{"formula": "B2 AlIr", "case": "at p = 2 GPa", "xc": "r2SCAN", "resistivity at 300 K [μΩ cm]": 3.2}
{"formula": "fluorite-type niobium dihydride", "case": "uniaxial [001] strain of +2.4%, laterally clamped", "xc": "r2SCAN", "resistivity at 300 K [μΩ cm]": 14.8}
{"formula": "omega-phase titanium", "case": "(0001) plane strained biaxially by -1.5%", "xc": "PBEsol", "resistivity at 300 K [μΩ cm]": 41.2, "observed": "unstrained Ti (P63/mmc): resistivity 39 μΩ cm (polycrystal, 273 K, handbook value)"}
{"formula": "hafnium niobium nitride HfNbN2", "sg": "P-6m2, #187", "xc": "r2SCAN", "resistivity at 300 K [μΩ cm]": 34.8}
{"formula": "hexagonal niobium diboride", "case": "uniaxial [0001] strain of +0.5%", "xc": "PBEsol", "resistivity at 300 K [μΩ cm]": 8.7, "observed": "unstrained NbB2 (P6/mmm): resistivity 12 μΩ cm (298 K, probably sintered sample)"}
{"formula": "Ti2Ag", "sg": "I4/mmm", "xc": "r2SCAN", "resistivity at 300 K [μΩ cm]": 22.4}
{"formula": "silver", "sg": "Fm-3m, #225", "case": "[110]–[001] shear strain: +3%", "xc": "PBEsol", "resistivity at 300 K [μΩ cm]": 1.6, "observed": "unstrained Ag (Fm-3m): resistivity 1.59 μΩ cm (bulk)"}
{"formula": "Nb2AlC MAX phase", "sg": "P63/mmc", "case": "+3.6% uniaxial strain along [0001]", "xc": "r2SCAN", "resistivity at 300 K [μΩ cm]": 16.9, "observed": "unstrained Nb2AlC (P63/mmc): resistivity 29 μΩ cm (300 K)"}
{"formula": "CsCl-type AuLu", "case": "(001) plane strained biaxially by +3%", "xc": "PBEsol", "resistivity at 300 K [μΩ cm]": 20.6}
{"formula": "InTi2N MAX phase", "xc": "PBEsol", "resistivity at 300 K [μΩ cm]": 32.3}
{"formula": "211 MAX phase vanadium aluminum carbide", "xc": "r2SCAN", "resistivity at 300 K [μΩ cm]": 19.5, "observed": "resistivity 25 μΩ cm (300 K)"}
{"formula": "AuCu3-type YIn3", "sg": "Pm-3m", "xc": "PBEsol", "resistivity at 300 K [μΩ cm]": 12.7, "observed": "resistivity 8 μΩ cm (single crystal, 295 K, four-wire resistance)"}
{"formula": "intermetallic NbW", "sg": "Pm-3m, #221", "xc": "r2SCAN", "resistivity at 300 K [μΩ cm]": 4.7}
{"formula": "NbVCB", "sg": "R3m, #160", "xc": "PBEsol", "resistivity at 300 K [μΩ cm]": 36.4}
{"formula": "body-centered cubic vanadium", "case": "(110) plane strained biaxially by -0.75%", "xc": "PBEsol", "resistivity at 300 K [μΩ cm]": 23.8, "observed": "unstrained V (Im-3m): resistivity 19.7 μΩ cm (polycrystal, 293 K, handbook value)"}
{"formula": "antiperovskite AlLa3N", "case": "fixed La3InN cell", "xc": "r2SCAN", "resistivity at 300 K [μΩ cm]": 42.8}
{"formula": "breithauptite (NiSb)", "sg": "P63/mmc", "case": "+3% uniaxial strain along [0001]", "xc": "r2SCAN", "resistivity at 300 K [μΩ cm]": 8.6}
{"formula": "lanthanum aluminum germanide LaAl2Ge2", "sg": "P-3m1, #164", "xc": "PBEsol", "resistivity at 300 K [μΩ cm]": 21.7}
{"formula": "LuLi", "sg": "Pm-3m", "case": "on the lattice of LuAu", "xc": "r2SCAN", "resistivity at 300 K [μΩ cm]": 23.5}
{"formula": "intermetallic Al2Cu", "sg": "P-3m1, #164", "xc": "PBEsol", "resistivity at 300 K [μΩ cm]": 5.3, "observed": "Al2Cu (body-centered tetragonal, I4/mcm): resistivity 8 μΩ cm"}
{"formula": "tantalum titanium carbide TaTiC2", "sg": "P-4m2, #115", "case": "fixed TaSiC2 cell", "xc": "PBEsol", "resistivity at 300 K [μΩ cm]": 17.6}
{"formula": "hexagonal close-packed zirconium", "case": "(0001) plane strained biaxially by -1%", "xc": "r2SCAN", "resistivity at 300 K [μΩ cm]": 42.6, "observed": "unstrained Zr (hexagonal, P63/mmc): resistivity 40 μΩ cm (273 K)"}
{"formula": "diniobium carbide", "sg": "P-3m1, #164", "xc": "r2SCAN", "resistivity at 300 K [μΩ cm]": 23.0, "observed": "Nb2C (hcp, P63/mmc): resistivity 65 μΩ cm (298 K)"}
{"formula": "face-centered cubic platinum", "xc": "r2SCAN", "resistivity at 300 K [μΩ cm]": 10.6, "observed": "resistivity 9.8 μΩ cm (fcc, 273 K)"}